Simulation summary

LDA gives a (110) slab of LaB$_{6}$ (space group Pm-3m) (11.7 Å thick film) (remark: doubtful: it includes the strain energy of another functional's geometry) a surface formation energy of 3.18 J m⁻².

GGA-PBEsol gives In2Ga2AlP5 (space group Cm) an a-axis lattice constant of 6.882 Å, a b-axis length of 3.974 Å and a lattice parameter c of 16.41 Å.

B3LYP gives TlInN$_{2}$ (space group P3m1) a calculated largest eigenvalue gap in the neighborhood of the Fermi level of 0.654 eV and a calculated gap between the highest occupied and lowest unoccupied levels of 0.654 eV.

SevenNet-0 (machine-learned potential) predicts that Al$_{2}$NP (space group P3m1) has a c$_{44}$ of 40.37 GPa, a VRH Poisson's ratio of 0.329, a theoretical Vickers hardness (H$_{v}$, empirical model) of 5.257 GPa, a longitudinal sound velocity v$_{l}$ (polycrystalline) of 7.037 km/s, a transverse sound velocity v$_{t}$ of the polycrystalline aggregate of 3.554 km/s and an elastic Debye temperature θ$_{D}$ of 482.1 K.

LDA+U predicts that Na$_{4}$CrSO$_{8}$ (space group Amm2) (remark: doubtful) has an electron effective mass m* of 3.62 m_e.

GGA-PBEsol predicts that a (10-10) film of Ti (~11 Å thick, outermost Ti replaced by Ta) has a work function of 4.01 eV.

GGA-PBE gives a sheet of PtS$_{2}$ (space group P-3m1) (1-layer-thick film) a calculated direct band gap of 1.938 eV.

GGA-PBE gives Mg$_{2}$GeSiO$_{6}$ (space group R3) a hole effective mass (harmonic mean over directions) of 2.295 m_e.

GGA-PBEsol gives a (110) slab of ordered Hf$_{0.75}$Ti$_{0.25}$C (space group P4/mmm) (6.8 Å thick film) an average nearest-neighbor distance ⟨d$_{NN}$⟩ of 2.201 Å, a film thickness (nucleus to nucleus) of 4.601 Å and a shortest interatomic contact of 2.075 Å.

LDA gives MgCdZn$_{2}$O$_{4}$ (space group Pm) (remark: doubtful: it includes the strain energy of another functional's geometry) an alloy formation enthalpy from the Pmc21 parent compounds CdZnO$_{2}$ and MgZnO$_{2}$ of 15.50 meV per atom.

HSE06@PBE predicts that neutral antisite sulfur on the selenium sublattice in a sheet of SnPbSSe (36-atom host supercell) (remark: doubtful) has an ionization potential of 4.90 eV.

GGA-PBEsol gives a (11-20) slab of Mg$_{2}$Zn$_{2}$S$_{3}$Se (space group P3m1) (7.9 Å thick film) an average nearest-neighbor distance ⟨d$_{NN}$⟩ of 2.332 Å, a film thickness (nucleus to nucleus) of 6.485 Å and a shortest interatomic contact of 2.235 Å.

Experiment gives SrZrO3 (Pnma) a volume of 13.79 Å³/atom (diffraction). r²SCAN gives tetragonal perovskite SrZrO$_{3}$ a mean atomic volume of 13.9 Å³/atom.

GGA-PBE predicts that phosphorus incorporated on the nitrogen sublattice in CaN$_{2}$ (space group I4/mmm) (1-in-16 replacement) has an average DOS within approximately ±0.4 eV of the Fermi level of 0.468 states/eV per atom.

PBE+D3(BJ) gives tellurium incorporated on the chlorine sublattice in Ti$_{2}$N$_{2}$ClBr (space group R3m) (1-in-4 replacement) (remark: doubtful: the moment doesn't fit the electron count, so bands are partly filled on this k-mesh) a calculated gap between the highest occupied and lowest unoccupied levels of 0.000 eV and a calculated largest eigenvalue gap in the neighborhood of the Fermi level of 0.202 eV.

GGA-PBEsol gives a (110) slab of Ru$_{2}$HgSi (space group P4/mmm) (6.2 Å thick film) a calculated E$_{gap}$ of 0.00 eV.

r2SCAN+rVV10 predicts that a (11-20) slab of VWCN (space group R3m) (7.5 Å thick film) (remark: doubtful: it includes the strain energy of another functional's geometry) has a surface formation energy of 2.73 J m⁻².

GGA-PBE predicts that a neutral W vacancy in TaWMoP3 (space group P3m1) (24-atom cell) has an average DOS within approximately ±0.4 eV of the Fermi level of 0.390 states/eV per atom.

GGA-PBE predicts that a (001) slab of CoGa$_{2}$ (space group P4/mmm) (22.8 Å thick film) has a surface formation energy of 1.11 J m⁻².

LDA gives indium incorporated on the tin sublattice (site 1 of 2) in HfTiSn$_{2}$S$_{8}$ (space group P3m1) (1-in-6 replacement) a calculated gap between the highest occupied and lowest unoccupied levels of 0.000 eV.

GGA-PBEsol gives a (010) slab of ZrSiC$_{2}$ (space group Pmc2$_{1}$) (18.7 Å thick film) (remark: doubtful: the average over energy may be far from the value at the Fermi level itself, and can even change the other way) an average DOS within approximately ±0.2 eV of the Fermi level of 0.047 states/eV per atom.

Measurements on Ga0.25Al0.75N (alloy, wurtzite, P63mc) find a band gap of 5.25 eV (film, 300 K, deep-UV photoluminescence). GGA-PBE predicts that ordered Ga$_{0.25}$Al$_{0.75}$N (space group P-43m) has a calculated largest eigenvalue gap in the neighborhood of the Fermi level of 3.421 eV and a calculated gap between the highest occupied and lowest unoccupied levels of 3.421 eV.

TPSS predicts that lead incorporated on the lithium sublattice (3-fold site) in Li$_{2}$HfWO$_{6}$ (space group R3) (1-in-8 replacement) (remark: doubtful) has a total spin moment m$_{s}$ of the cell of 0.012 Bohr magnetons and a maximum spin magnetic moment on a single atom of 0.003 Bohr magnetons.

PET-OMAD-S+D3(BJ) (machine-learned potential) gives NaLi$_{3}$InVO$_{6}$ (space group P1) a transverse sound velocity v$_{t}$ of the polycrystalline aggregate of 2.694 km/s and an elastic Debye temperature θ$_{D}$ of 395.4 K.

GGA-PBE gives tin incorporated on the scandium sublattice in ScTlS$_{2}$ (space group P6$_{3}$/mmc) (Sn doping level: 25%) an a-axis lattice constant of 3.819 Å, a lattice parameter c of 15.13 Å, an average nearest-neighbor distance at the 6-coordinate dopant site of 2.710 Å and a volume change per atom of 1.951 %.

GGA-PBEsol gives Ga2Al2GeO8 (space group C2/m) a hole effective mass (harmonic mean over directions) of 2.836 m_e, a Voigt–Reuss–Hill shear modulus of 90.03 GPa, a VRH-averaged elastic modulus E of 229.3 GPa, a VRH Poisson's ratio of 0.274 and a longitudinal sound velocity v$_{l}$ (polycrystalline) of 7.697 km/s.

GGA-PBEsol predicts that Ga substituting for Si in MnP-type NiSi (space group Pnma) (under -0.5% of biaxial strain in the (001) plane, 12.5% Ga) has an a-axis lattice constant of 5.113 Å, a b-axis length of 3.299 Å, a lattice parameter c of 5.635 Å, an average nearest-neighbor distance at the 8-coordinate dopant site of 2.468 Å and a volume change per atom of 1.072 %.

GGA-PBE predicts that a sheet of MoTe2 has an EA of 3.20 eV.

GGA-PBEsol gives Mn substituting for W in TiWN2 (space group P-6m2) (1 in 9) a substitution energy E$_{sub}$ of 1.08 eV.

GGA-PBE predicts that the (100) surface of FeSeS (space group Pmn21) (5.2 Å film) (remark: doubtful: it includes the strain energy of another functional's geometry) has a surface formation energy of 1.26 J m⁻².

PBEsol+D3 gives a (110) slab of zinc-blende HgSe (10.9 Å thick film) (remark: doubtful: it includes the strain energy of another functional's geometry) a surface formation energy of 0.35 J m⁻².

GGA-PBEsol gives the (11-20) surface of Pb5S3Se2 (space group R-3m) (4.2 Å film) an ionization potential of 4.82 eV.